With WC, we obtain for Ni (Fm-3m) a density of states N(E) averaged over approximately E_F ± 0.2 eV of 1.624 states/eV per atom, an average v_F of 2.904 10⁵ m/s, an electron spin polarization in an energy window around E_F of -78.85 % and a maximum spin magnetic moment on a single atom of 0.637 μB. In the lab, it shows an ordered moment of 0.62 μB (for Ni, neutron scattering).
With GGA-PBE, we obtain for Ga (Cmce) (at p = 8 GPa) a density of states N(E) averaged over approximately E_F ± 0.2 eV of 0.182 states/eV per atom and an average v_F of 8.277 10⁵ m/s.
With GGA-PBEsol, we obtain for hcp Cr a density of states N(E) averaged over approximately E_F ± 0.2 eV of 1.520 states/eV per atom and an average v_F of 3.275 10⁵ m/s.
Calculations on Ir (Fd-3m) with WC yield a density of states N(E) averaged over approximately E_F ± 0.2 eV of 1.748 states/eV per atom.
Calculations on AgCu2Sb (F-43m) (at p = 6 GPa) with LDA yield a density of states N(E) averaged over approximately E_F ± 0.2 eV of 0.317 states/eV per atom and an average v_F of 6.236 10⁵ m/s.
Calculations on In3AlN3Sb (Pmm2) with GGA-PBE yield a density of states N(E) averaged over approximately E_F ± 0.2 eV of 0.155 states/eV per atom.
With GGA-PBEsol, we obtain for BiSb3Se2Te4 (Imm2) (at p = 0.5 GPa) a density of states N(E) averaged over approximately E_F ± 0.2 eV of 0.594 states/eV per atom.
Calculations on Mg3La (Fm-3m) with GGA-PBE yield a density of states N(E) averaged over approximately E_F ± 0.2 eV of 0.518 states/eV per atom and an average v_F of 5.426 10⁵ m/s.
With GGA-PBEsol, we obtain for LaCrGe3 (P63/mmc) (-1.5% uniaxial strain along [11-20]) a density of states N(E) averaged over approximately E_F ± 0.2 eV of 0.389 states/eV per atom, an electron spin polarization in an energy window around E_F of -45.12 % and a maximum spin magnetic moment on a single atom of 1.466 μB. As measured, unstrained LaCrGe3 (hexagonal BaNiO3-type, P63/mmc) has an ordered moment of 1.25 μB (for Cr).
With revPBE, we obtain for TaNbTe5 (Pm) (at p = 8 GPa) (remark: doubtful) a density of states N(E) averaged over approximately E_F ± 0.2 eV of 0.611 states/eV per atom.
Calculations on RuCoNiSi6 (P3m1) with vdW-DF yield a density of states N(E) averaged over approximately E_F ± 0.2 eV of 0.354 states/eV per atom.
Calculations on HfNbSi2 (Pmmm) with GGA-PBE yield a density of states N(E) averaged over approximately E_F ± 0.2 eV of 0.551 states/eV per atom and an average v_F of 5.353 10⁵ m/s.
Calculations on ZrVS4 (P-6m2) ((0001) in-plane biaxial strain of -0.5%) with LDA yield a density of states N(E) averaged over approximately E_F ± 0.2 eV of 0.477 states/eV per atom, an electron spin polarization in an energy window around E_F of -38.91 % and a maximum spin magnetic moment on a single atom of 0.474 μB.
Calculations on InPS2 (P-6m2) with GGA-PBE yield a density of states N(E) averaged over approximately E_F ± 0.2 eV of 0.379 states/eV per atom and an average v_F of 5.444 10⁵ m/s.
Calculations on ordered Hf0.25Ti0.75Si (Pm) ((001) in-plane biaxial strain of +0.5%) with GGA-PBEsol yield a density of states N(E) averaged over approximately E_F ± 0.2 eV of 0.291 states/eV per atom, a strain energy per atom of 0.585 meV per atom and an average in-plane stress (tensile positive) of 1.442 GPa.
With GGA-PBE, we obtain for PtCo3GeSi3 (R3) a density of states N(E) averaged over approximately E_F ± 0.2 eV of 0.459 states/eV per atom.
Calculations on Nb2TiRe (P2/m) with r²SCAN yield a density of states N(E) averaged over approximately E_F ± 0.2 eV of 0.975 states/eV per atom and an average v_F of 4.158 10⁵ m/s.
Calculations on Fe5Co4Pt (P4/mmm) with LDA yield a density of states N(E) averaged over approximately E_F ± 0.2 eV of 0.865 states/eV per atom, an electron spin polarization in an energy window around E_F of -55.17 % and a maximum spin magnetic moment on a single atom of 2.631 μB.
Calculations on IrCo2 (P-3m1) with LDA yield a density of states N(E) averaged over approximately E_F ± 0.2 eV of 1.004 states/eV per atom, an electron spin polarization in an energy window around E_F of -14.89 % and a maximum spin magnetic moment on a single atom of 1.578 μB.
With GGA-PBE, we obtain for Pt3PdGe2Si2 (Pm) a density of states N(E) averaged over approximately E_F ± 0.2 eV of 0.254 states/eV per atom.
Calculations on Ni2Ge (P6_3/mmc) with LAK yield a density of states N(E) averaged over approximately E_F ± 0.2 eV of 0.565 states/eV per atom.
Calculations on Bi2RuFeO6 (C2/m) (at p = 3 GPa) with AM05 yield a density of states N(E) averaged over approximately E_F ± 0.2 eV of 0.623 states/eV per atom, an electron spin polarization in an energy window around E_F of -29.45 % and a maximum spin magnetic moment on a single atom of 2.984 μB.
With r2SCAN+rVV10, we obtain for LaAg (Pm-3m) a density of states N(E) averaged over approximately E_F ± 0.2 eV of 0.843 states/eV per atom and an average v_F of 5.368 10⁵ m/s.
With GGA-PBEsol, we obtain for C40 TaSi2 ((11-20) in-plane biaxial strain of -1.5%) a density of states N(E) averaged over approximately E_F ± 0.2 eV of 0.323 states/eV per atom, a strain energy per atom of 10.25 meV per atom and an average in-plane stress (tensile positive) of -7.882 GPa.
Calculations on NiAsS3 (C2/m) with rev-vdW-DF2 yield a density of states N(E) averaged over approximately E_F ± 0.2 eV of 0.540 states/eV per atom.
Calculations on ordered Sn0.5Ge0.5OS (Cmmm) (at p = 12 GPa) with r2SCAN+rVV10 (remark: doubtful) yield a density of states N(E) averaged over approximately E_F ± 0.2 eV of 0.041 states/eV per atom.
With LDA+SOC, we obtain for Se (Pm-3m) a density of states N(E) averaged over approximately E_F ± 0.2 eV of 0.493 states/eV per atom and an average v_F of 15.40 10⁵ m/s.
Calculations on ZrLi (Pm-3m) (on the lattice of ZrRu) with GGA-PBEsol yield a density of states N(E) averaged over approximately E_F ± 0.2 eV of 1.006 states/eV per atom and an average v_F of 3.358 10⁵ m/s.
With GGA-PBEsol, we obtain for TaMoS3Se (P3m1) a density of states N(E) averaged over approximately E_F ± 0.2 eV of 0.412 states/eV per atom.
Calculations on A7 Sb (at p = 6 GPa) with r²SCAN (remark: doubtful) yield a density of states N(E) averaged over approximately E_F ± 0.2 eV of 0.144 states/eV per atom.
Calculations on LiInOTe (Pmm2) (-2.25% biaxial strain in the (001) plane, other dimensions held) with GGA-PBEsol yield a density of states N(E) averaged over approximately E_F ± 0.2 eV of 0.256 states/eV per atom, an average v_F of 4.943 10⁵ m/s, a strain energy per atom of 7.345 meV per atom and an average in-plane stress (tensile positive) of -2.586 GPa.
Calculations on Mg3Sc3Tl2 (Amm2) with GGA-PBE yield a density of states N(E) averaged over approximately E_F ± 0.2 eV of 0.750 states/eV per atom.